Computed values

SCAN+rVV10 run on 1T-HfSe2 in P-3m1, +0.5% uniaxial strain along [0001] finished: energy relative to the unstrained structure = 0.013 meV atom⁻¹, applied uniaxial stress (σ > 0 for tension) = 0.155 GPa
DFT (LDA) run on AuAg2Ti in No. 69 finished: magnetic moment per atom = 0.0 Bohr magnetons per atom
DFT-PBEsol run on BaSrZr2O6 in R3 finished: electron effective mass m* = 0.50 m0
r²SCAN+D3(BJ) run on YClBr2 in No. 12 finished: lowest optical-branch frequency at the BZ center (negative for an imaginary mode) = 42.28 cm^-1
DFT-HSE06 run on Fe5Hf in No. 216, at a pressure of 5 GPa (remark: without LO-TO splitting) finished: highest optical phonon frequency at Γ = 409 cm^-1
SevenNet-l3i5 (machine-learned potential) run on Hf3Ba3Sb2P4 in No. 2 finished: E_f = -1.0 eV atom⁻¹
DD-RSH-CAM run on zinc silicon nitride (ZnSiN2) in No. 166 finished: calculated VBM–CBM gap = 4.3 eV
rVV10 run on RbPN2 in No. 227 finished: ν_VRH = 0.224, polycrystalline longitudinal elastic wave velocity vl = 8.443 km/s, speed of sound (shear waves, polycrystal) = 5.036 km/s, Debye temperature (elastic) = 697.8 K
DFT-PBEsol run on AuRhLa2 in No. 38 finished: ν_VRH = 0.373, polycrystalline longitudinal elastic wave velocity vl = 3.358 km/s, speed of sound (shear waves, polycrystal) = 1.510 km/s, Debye temperature (elastic) = 174.2 K
DFT (LDA) run on gallium mononitride (GaN) in No. 136 finished: V/N = 12 Å^3/atom [experiment: GaN (P63mc): volume 11.52 Å³/atom (diffraction)]
DFT-r2SCAN run on W3Nb in No. 71 finished: lowest optical-branch frequency at the BZ center (negative for an imaginary mode) = 153.1 cm^-1
DFT (LDA) run on Ga5In2N7 in No. 160 (remark: doubtful: it includes the strain energy of another functional's geometry) finished: E_f = -0.7 eV atom⁻¹